Measurements on SrSe (Fm-3m) find a volume of 30.23 Å³/atom (diffraction). According to revPBE+D3, rock-salt strontium monoselenide has a volume of 29.8 Å³ per atom. At the PBE+D3 level, BaSO4 (Pnma) shows an elastic constant C33 of 104 GPa, an elastic constant C44 of 5.0 GPa and an elastic constant C66 of 21.6 GPa. According to r2SCAN0, C15 HfV2 (remark: in its own antiferromagnetic order) has a magnetic moment of 0.00 μB per atom. According to HSEsol, Na2IrO3 (C2/m) (remark: without LO-TO splitting) has a highest zone-center phonon of 601 cm⁻¹. As measured, OsSb2 (Pnnm) has a volume of 21.24 Å³/atom (298 K, diffraction). According to r2SCAN+rVV10, marcasite-type osmium diantimonide has a volume of 21.4 Å³ per atom. As measured, Ni2SiO4 (Fd-3m) has a formation enthalpy of -328 kcal/mol (spinel, 298 K). At the BEEF-vdW level, γ-dinickel orthosilicate shows a formation energy of -1.54 eV per atom. Measurements on SnCl2 (Pnma) find a band gap of 3.9 eV. At the G0W0 from PBE level, cotunnite-type SnCl2 (Pnma) (on the r2SCAN+rVV10 structure) shows a calculated band gap of 4.53 eV. When ScAlO3 (Pnma) is measured, the volume is 9.30 Å³/atom (283 K, diffraction). According to HSEsol, orthorhombic perovskite scandium orthoaluminate has a volume of 9.1 Å³ per atom. Experiment gives ZrSe2 (P-3m1) a band gap of 1.18 eV. According to hybrid DFT (HSE06), 1T-zirconium(IV) selenide has a calculated band gap of 1.12 eV. In experiments on SrB6 (Pm-3m), the band gap is 1.15 eV (cubic hexaboride, single crystal, ARPES). According to G0W0 from HSE06, SrB6 (strontium boride) (Pm-3m, cubic) (HSE06-optimized structure) has a calculated band gap of 0.86 eV. According to G0W0 from r2SCAN, CsBa2SnS4Cl (P2_1/c, monoclinic) (cell and ions relaxed in r2SCAN+rVV10) has a calculated least direct gap of 4.51 eV. In the lab, NaMgF3 (Pnma) shows a bulk modulus of 75.7 GPa (perovskite, 298 K, adiabatic, Voigt-Reuss-Hill average). According to r2SCAN+rVV10, neighborite (sodium magnesium trifluoride) has a bulk modulus of 81 GPa. According to vdW-DF3-opt2, hashemite (barium chromate(VI)) has an elastic constant C33 of 108 GPa, an elastic constant C44 of 1.3 GPa and an elastic constant C66 of 18.4 GPa. As measured, CrSb2 (I4/mcm) has a saturation moment per atom of 0.4 μB (saturation moment). At the revPBE level, CrSb2 (chromium diantimonide) (Pnnm, orthorhombic) (remark: in its own antiferromagnetic order) shows a magnetic moment of 0.00 μB per atom. According to vdW-DF-cx, La10OSe14 (I4_1/acd, tetragonal) has a calculated band gap of 1.48 eV. At the r2SCAN+D4 level, K2Mg(CO3)2 (dipotassium magnesium dicarbonate) (R-3m, rhombohedral) shows an isotropic shear modulus of 27.7 GPa, an isotropic Young's modulus of 73.0 GPa, an isotropic Poisson's ratio of 0.317, an elastic constant C11 of 185 GPa, an elastic constant C12 of 56.7 GPa and an elastic constant C13 of 33.3 GPa. According to vdW-DF2, alpha-VIr (Cmmm) has a spin moment of V of 0.00 μB. Experiment gives CsAuBr3 (I4/mmm) an optical gap of 1.6 eV (distorted perovskite, optical reflectivity). According to hybrid DFT (HSE06), tetragonal CsAuBr3 perovskite (I4/mmm) (on the r2SCAN+rVV10 structure) has a calculated least direct gap of 0.78 eV. According to DFT (r2SCAN), NaYbP2S6 (P-1, triclinic) has a volume of 22.6 Å³ per atom. At the MS2 level, zirconium tin sulfide (ZrSnS3) (Pnma, orthorhombic) shows a formation energy of -1.23 eV per atom. At the vdW-DF3-opt2 level, TlAsSe2 (P2_1/c, monoclinic) shows a formation energy of -0.23 eV per atom. At the DFT (LDA) level, ytterbium silver germanide (YbAgGe) (P-62m, hexagonal) shows a magnetic moment of 0.00 μB per atom. Experimentally, YNiGe3 (Cmmm) has a Debye temperature of 236 K (from the heat capacity, on a single crystal). According to DFT (LDA), yttrium nickel germanide (YNiGe3) (Cmmm, orthorhombic) has a longitudinal speed of sound of 5.46 km/s, a transverse speed of sound of 3.19 km/s and a Debye temperature of 408 K. In experiments on TiPtSn (F-43m), a = 6.16 Å (diffraction). At the DFT (r2SCAN) level, half-Heusler TiPtSn (F-43m) shows a lattice constant a of 6.194 Å.